DFT results

1. δ-Ni2Al3: PET-OMat-S (machine-learned potential) mean atomic volume 13.8 Å^3/atom
2. InAlO3 in Cm, -3% biaxial strain in the (001) plane: MACE-MPA-0 (machine-learned potential) mean atomic volume 11.2 Å^3/atom
3. HfSn3O8 in P-4m2, #115: GGA-PBEsol mean atomic volume 11.3 Å^3/atom
4. strontium aluminum tantalate (Sr2AlTaO6) in P4/mmm, #123, (001)-plane biaxial strain: +1%: GGA-PBEsol mean atomic volume 12.2 Å^3/atom
5. indium(III) telluride (In2Te3) in Cc, #9: AM05 mean atomic volume 36.6 Å^3/atom [expt.: In2Te3 (F-43m): volume 35.18 Å³/atom (diffraction)]
6. ZrPtSi4 in Amm2, at 12 GPa: GGA-PBEsol mean atomic volume 14.1 Å^3/atom
7. CaMn2Sb2 in P-3m1, #164, under an applied pressure of 6 GPa: GGA-PBE mean atomic volume 22.9 Å^3/atom
8. Li2RhGaO4 in P-3m1: PET-OMAD-S+D3(BJ) (machine-learned potential) mean atomic volume 11.0 Å^3/atom
9. AgSb2GaSe5 in P3m1, #156: PBE+D3(BJ) mean atomic volume 23.3 Å^3/atom
10. SnWO5 in Amm2: PET-OMat-S (machine-learned potential) mean atomic volume 14.6 Å^3/atom
11. PbSiN2 in P3m1, #156, (0001)-plane biaxial strain: +0.5%: PBE+D3(BJ) mean atomic volume 15.1 Å^3/atom
12. AsTe in Fm-3m, -0.5% biaxial strain in the (001) plane: revTPSS mean atomic volume 25.1 Å^3/atom
13. TiSiC2 in P6_3mc, #186: SevenNet-0 (machine-learned potential) mean atomic volume 11.8 Å^3/atom
14. ordered PbHf0.5Ti0.5S3 in Pmm2, #25, under an applied pressure of 6 GPa: CHGNet 0.3.0 (machine-learned potential) mean atomic volume 22.1 Å^3/atom
15. Sc2Tl in P63/mmc: PET-MAD-S 1.6 (machine-learned potential) mean atomic volume 23.2 Å^3/atom
16. ordered Hf0.5Zr0.25Ti0.25N in R3m, #160: GGA-PBEsol mean atomic volume 11.0 Å^3/atom
17. ordered Hf0.5Ti0.5S0.5Se1.5 in P3m1, #156: PBE+D3(BJ) mean atomic volume 21.7 Å^3/atom
18. NiSO in R3m, #160: PBE+D3(BJ) mean atomic volume 13.1 Å^3/atom
19. ordered W0.5Mo0.5N in P6_3/mmc, #194, (0001)-plane biaxial strain: -1.6%: GGA-PBE mean atomic volume 9.9 Å^3/atom
20. In4Te2SeS in I-4m2, +1.5% biaxial strain in the (001) plane: GGA-PBEsol mean atomic volume 26.9 Å^3/atom
21. Ga2PN in P-4m2, #115: PET-MAD-S 1.6+D3(BJ) (machine-learned potential) mean atomic volume 15.2 Å^3/atom
22. Mg2Cd3ZnTe6 in C222, +1% uniaxial strain along [100]: PET-OMAD-S (machine-learned potential) mean atomic volume 32.9 Å^3/atom
23. LiMn2S4 in Fd-3m: SevenNet-0 (machine-learned potential) mean atomic volume 17.1 Å^3/atom
24. SnGeSi4 in Imm2, #44, (001)-plane biaxial strain: -0.75%: PET-OMat-S (machine-learned potential) mean atomic volume 23.0 Å^3/atom
25. GeTi2O6 in C222, #21: GGA-PBE mean atomic volume 19.2 Å^3/atom
26. zinc-blende ZnS in F-43m, #216, -1.6% strain applied along the [001] axis: GGA-PBEsol mean atomic volume 19.1 Å^3/atom [expt.: unstrained ZnS (F-43m): volume 19.84 Å³/atom (diffraction)]
27. Na3HF2 in C2/m, #12, -0.8% strain applied along the [100] axis: GGA-PBE mean atomic volume 13.2 Å^3/atom
28. WMoS2Se2 in Pm, +2% biaxial strain in the (001) plane: r2SCAN+D3(BJ) mean atomic volume 19.9 Å^3/atom
29. ordered Ga0.75Al0.25P0.125As0.875 in P3m1, #156: GFN1-xTB (tight binding) mean atomic volume 23.2 Å^3/atom
30. MgHg2Te3 in I-4m2, #119, -2.4% strain applied along the [110] axis: GGA-PBEsol mean atomic volume 34.0 Å^3/atom
31. In2GaP2Bi in P3m1: GGA-PBEsol mean atomic volume 27.3 Å^3/atom
32. Hf3SSe5 in R3, #146, (0001)-plane biaxial strain: +0.5%: optB88-vdW mean atomic volume 25.4 Å^3/atom